trigonal Hg1 Se1 (space group P3₂21), under uniaxial strain of -1.5% in the [11̄00] direction / HSE06 / lattice constant a 4.489 Å / lattice constant c 9.946 Å / density 7.948 g/cm³ / mean distance to the nearest neighbour 2.487 Å / shortest distance from Se to its first shell of neighbours 2.486 Å / longest distance from Se to its first shell of neighbours 2.489 Å [experimental value: unstrained Hg1 Se1 (tiemannite, F-43m): density = 8.266 g/cm³]
hexagonal Cu1 P2 Zr6 (space group P6̄2m) / r2SCAN / lattice constant a 7.314 Å / lattice constant c 3.676 Å / density 6.560 g/cm³ / mean distance to the nearest neighbour 2.735 Å
NbW3 (space group Immm), at 2 GPa / r2SCAN / lattice constant a 3.186 Å / lattice constant b 4.510 Å / lattice constant c 9.032 Å / density 16.49 g/cm³ / mean distance to the nearest neighbour 2.748 Å / shortest distance from W to its first shell of neighbours 2.744 Å
2H-SiC (space group P63mc), +1% uniaxial strain along [11-20] / r2SCAN / lattice constant a 3.078 Å / lattice constant c 5.044 Å / density 3.199 g/cm³ / mean distance to the nearest neighbour 1.884 Å / shortest distance from Si to its first shell of neighbours 1.884 Å / longest distance from Si to its first shell of neighbours 1.898 Å [experimental value: unstrained SiC (2H wurtzite, P63mc): density = 3.2 g/cm³ (single crystal, X-ray density, X-ray diffraction); unstrained SiC (2H, P63mc): a = 3.08 Å (approximate value)]
beta-GaS (space group P6₃/mmc) / r2SCAN+D3(BJ) / lattice constant a 3.580 Å / lattice constant c 15.51 Å / density 3.930 g/cm³ / mean distance to the nearest neighbour 2.326 Å [experimental value: a = 3.59, c = 15.49 Å (hexagonal, layered), density = 3.86 g/cm³ (hexagonal (lamellar))]
orthorhombic Al2 As3 B1 (space group Imm2), +1% biaxial strain parallel to (100) / PBEsol / lattice constant a 3.733 Å / lattice constant b 11.52 Å / lattice constant c 5.514 Å / density 4.057 g/cm³ / mean distance to the nearest neighbour 2.222 Å / shortest distance from Al to its first shell of neighbours 2.430 Å
hexagonal GeSb₄Te₇ (space group P3̄m1), under uniaxial strain of -0.75% in the [112̄0] direction / r2SCAN+rVV10 / lattice constant a 4.267 Å / lattice constant c 24.15 Å / density 6.365 g/cm³ / mean distance to the nearest neighbour 3.000 Å / shortest distance from Sb to its first shell of neighbours 2.988 Å / longest distance from Sb to its first shell of neighbours 3.173 Å [experimental value: unstrained GeSb4Te7 (hexagonal layered 12-layer stack, P-3m1): a = 4.24, c = 23.8 Å (powder X-ray diffraction); unstrained GeSb4Te7 (trigonal, P-3m1): density = 6.503 g/cm³ (calculated from lattice parameters)]
wurtzite Si₀.₅Ge₀.₅ / r2SCAN / lattice constant a 3.904 Å / lattice constant c 6.450 Å / density 3.930 g/cm³ / mean distance to the nearest neighbour 2.396 Å / shortest distance from Si to its first shell of neighbours 2.396 Å / longest distance from Si to its first shell of neighbours 2.413 Å
NbCr2C2 (space group R-3m), +1.5% uniaxial strain along [1-100] / r2SCAN / lattice constant a 3.003 Å / density 6.941 g/cm³ / mean transverse strain -0.375 %
tetragonal Fe2B (space group I4/mcm), at 8 GPa / r2SCAN / lattice constant a 5.039 Å / lattice constant c 4.189 Å / density 7.651 g/cm³ / mean distance to the nearest neighbour 2.131 Å [experimental value: Fe2B (CuAl2 type, I4/mcm) at ambient pressure: a = 5.109, c = 4.25 Å; Fe2B (I4/mcm) at ambient pressure: density = 7.43 g/cm³]
trigonal O6 Sr1 Te1 Zr1 (space group P312) / r2SCAN / lattice constant a 5.413 Å / lattice constant c 5.275 Å / density 4.992 g/cm³ / mean distance to the nearest neighbour 2.022 Å
orthorhombic ordered In₀.₄Al₀.₆P₀.₈As₀.₂ (space group Imm2) / r2SCAN / lattice constant a 4.018 Å / lattice constant b 20.06 Å / lattice constant c 5.681 Å / density 3.695 g/cm³ / mean distance to the nearest neighbour 2.414 Å / mean distance from Al to its 4 nearest neighbours 2.396 Å
tetragonal ordered Hf₀.₅Zr₀.₅O₂ (space group I4̄m2), -0.75% biaxial strain parallel to (001) / r2SCAN / lattice constant a 3.966 Å / lattice constant c 10.70 Å / density 6.587 g/cm³ / mean distance to the nearest neighbour 2.052 Å / shortest distance from O to its first shell of neighbours 2.046 Å / longest distance from O to its first shell of neighbours 2.169 Å
orthorhombic Al6 As5 P1 (space group C222) / r2SCAN / lattice constant a 5.644 Å / lattice constant b 16.93 Å / lattice constant c 5.644 Å / density 3.494 g/cm³ / mean distance to the nearest neighbour 2.428 Å
Ta2Ru (space group I4/mmm) / r2SCAN / lattice constant a 3.183 Å / lattice constant c 9.752 Å / density 15.56 g/cm³ / mean distance to the nearest neighbour 2.754 Å
orthorhombic Ag3 Cd2 (space group Immm), under uniaxial strain of -3% in the [001] direction / r2SCAN / lattice constant a 2.963 Å / lattice constant b 4.241 Å / lattice constant c 14.53 Å / density 9.975 g/cm³ / mean distance to the nearest neighbour 2.874 Å / shortest distance from Cd to its first shell of neighbours 2.867 Å